DFT results

Q: What does r²SCAN give for chromium(II) sulfide [#160]?
A: The ΔEf is -0.83 eV atom⁻¹.
When CrS (phase not stated) is measured, the formation enthalpy is -155.7 kJ/mol (298 K).

Q: What does r²SCAN give for PtGa [P213]?
A: The ΔEf is -0.68 eV atom⁻¹.
When it is measured, the formation enthalpy is -115 kJ/mol, or -0.594 eV per atom (give or take 0.024, by direct synthesis calorimetry).

Task: estimate the r²SCAN result for RuRhCa2O6 [#12].
Answer: ΔEf -2.00 eV atom⁻¹

Q: What does r2SCANh give for Ti2Lu5LiO12 [#14]?
A: The ΔEf is -3.59 eV atom⁻¹.

Task: estimate the r²SCAN result for Co3Ca2NaO9 [#165].
Answer: ΔEf -1.64 eV atom⁻¹

Task: estimate the r2SCAN+rVV10 result for AgTlAsTe2 [#14].
Answer: ΔEf -0.14 eV atom⁻¹

Q: What does PBE give for CdGd2S4 [#227]?
A: The ΔEf is -1.67 eV atom⁻¹.

Task: estimate the PBE result for Pd3Mn [#194].
Answer: ΔEf -0.19 eV atom⁻¹

Q: What does r²SCAN give for Al3MoZr2 [#194]?
A: The ΔEf is -0.46 eV atom⁻¹.

Task: estimate the PBE result for FeY7Ge [#71].
Answer: ΔEf -0.18 eV atom⁻¹

Task: estimate the PBE result for NiZrSb [#62].
Answer: ΔEf -0.64 eV atom⁻¹

Task: estimate the r2SCAN+rVV10 result for NaAuTlAs [Ama2] (no spin).
Answer: ΔEf -0.27 eV atom⁻¹

Q: What does r2SCAN+rVV10 give for NiSrSi [#129]?
A: The ΔEf is -0.51 eV atom⁻¹.

Q: What does PBE give for OsTi3 [#223]?
A: The ΔEf is -0.31 eV atom⁻¹.

Task: estimate the r²SCAN result for EuAl2Si2 [P-3m1].
Answer: ΔEf -0.40 eV atom⁻¹

Task: estimate the r²SCAN result for barium dititanate [#5].
Answer: ΔEf -3.39 eV atom⁻¹

Task: estimate the r²SCAN result for Mn2BeN2 [#139].
Answer: ΔEf -0.56 eV atom⁻¹

Q: What does r²SCAN give for Ga2Si9O20 [I-4]?
A: The ΔEf is -2.77 eV atom⁻¹.

Q: What does r²SCAN give for Cu3Mn3BAs2 [#189]?
A: The ΔEf is -0.12 eV atom⁻¹.

Task: estimate the r²SCAN result for Re2WVB4 [#25].
Answer: ΔEf -0.41 eV atom⁻¹

Task: estimate the r²SCAN result for TcTiSi [#189].
Answer: ΔEf -0.50 eV atom⁻¹

Q: What does r²SCAN give for MnRb2Sb4O12 [#12]?
A: The ΔEf is -1.69 eV atom⁻¹.

Task: estimate the r2SCAN+rVV10 result for nickel(III) phosphate [#63].
Answer: ΔEf -1.81 eV atom⁻¹

Q: What does PBEsol give for LiH6AsO6 [#143]?
A: The ΔEf is -1.27 eV atom⁻¹.

Q: What does r²SCAN give for Tl2ThF6 [P-62m]?
A: The ΔEf is -3.35 eV atom⁻¹.

Q: What does r²SCAN give for PdNiGe2 [#26]?
A: The ΔEf is -0.33 eV atom⁻¹.

Task: estimate the PBE result for rock-salt HoSe [Fm-3m].
Answer: ΔEf -1.72 eV atom⁻¹

Q: What does r2SCAN+rVV10 give for barium hexachloroplatinate [#2] (non-spin-polarized)?
A: The ΔEf is -1.54 eV atom⁻¹.
When BaPtCl6 (phase not stated) is measured, the formation enthalpy is -1180 kJ/mol (single crystal, 298 K).

Q: What does HSE06 give for lithium hexafluoroantimonate [#148]?
A: The ΔEf is -2.63 eV atom⁻¹.

Q: What does r2SCAN+rVV10 give for CsIOCl2 [#32]?
A: The ΔEf is -1.02 eV atom⁻¹.

Q: What does r2SCAN+U give for Fe2Co3Ca3O12 [#6]?
A: The ΔEf is -1.81 eV atom⁻¹.

Q: What does r2SCAN+D4 give for lanthanum oxyhydroxide [#4]?
A: The ΔEf is -2.82 eV atom⁻¹.